First-principles data

According to HISS, BaMn2Bi2 intermetallic (I4/mmm, tetragonal) (P = 1.5 GPa) has a computed band-gap energy of 0.75 eV.
According to r2SCAN+D3(BJ), Sr2PbS3 (P-3m1) has a computed band-gap energy of 2.45 eV.
According to DFT-HSE06, Si3As4 (Fd-3m) has a computed band-gap energy of 0.00 eV.
According to DFT-PBEsol, Ba2Cu3P (Pmm2) has a computed band-gap energy of 0.00 eV.
According to DFT-HSE06, Na4OBr2 (I4/mmm, tetragonal) has a computed band-gap energy of 3.41 eV.
According to DFT-r2SCAN, cesium rubidium telluride (CsRb7Te4) (Pm, monoclinic) has a computed band-gap energy of 2.21 eV.
According to DFT-r2SCAN, Sr2V2O7 (C2/m) has a computed band-gap energy of 3.70 eV. Experimentally, Sr2V2O7 (P-1) has a band gap of 2.97 eV (powder, UV-visible absorption edge).
At the DFT (LDA) level, Cd2K2SPo2 (C2/m, monoclinic) shows a computed band-gap energy of 0.80 eV.
According to DFT-HSE06, Al2InNAs2 (Cm, monoclinic) (P = 4 GPa) has a computed band-gap energy of 0.00 eV.
According to DFT-PBEsol, Sn5GeSi2C2 (Cm, monoclinic) has a computed band-gap energy of 0.00 eV.
According to r2SCAN+D3(BJ)-ATM+SOC, ZrReSn2S8 (C2/m) has a computed band-gap energy of 0.00 eV.
At the DFT-r2SCAN level, IrPdCuGa intermetallic (F-43m, cubic) ((001) plane strained biaxially by -1%) shows a computed band-gap energy of 0.00 eV.
According to DFT-HSE06, tin germanide (SnGe) (Pmna, orthorhombic) has a computed band-gap energy of 0.00 eV.
At the DFT (LDA) level, Fe4Pt5 intermetallic (I4/mmm, tetragonal) shows a computed band-gap energy of 0.00 eV.
At the MS-PBEl level, TlKSeS (Ima2, orthorhombic) (+1.5% uniaxial strain parallel to [010]) shows a computed band-gap energy of 1.69 eV.
According to DFT-HSE06, LaPdGeN (P4/nmm) has a computed band-gap energy of 0.00 eV.